DFT results

At the r²SCAN level, TlSrPS4 (Pnma, #62) shows a magnetic moment of 0.00 μB/atom.
At the LDA level, SrMgZr7O16 (strontium magnesium zirconium oxide) (P1, #1) shows a magnetic moment of 0.00 μB/atom.
According to HSE06, BaSrLa4O8 (barium strontium lanthanum oxide) (Pmc21, #26) has a magnetic moment of 0.00 μB/atom.
At the r²SCAN level, BiInO4 (bismuth indium oxide) (I41md, #109) shows a magnetic moment of 0.00 μB/atom.
According to r²SCAN, KTmO2 (R-3m) (remark: 4f moments left out) has a magnetic moment of 0.00 μB/atom.
According to r²SCAN, MnCo3 intermetallic (Pmmn, #59) has a magnetic moment of 2.23 μB/atom. When Co0.75Mn0.25 (alloy, Fm-3m) is measured, the saturation moment per atom is 0.5 μB (magnetisation).
According to r²SCAN, Mg3InN (Pm-3m) has a magnetic moment of 0.00 μB/atom.
According to r2SCAN+rVV10, Li2CdGeO4 (Pmn21, #31) has a magnetic moment of 0.00 μB/atom.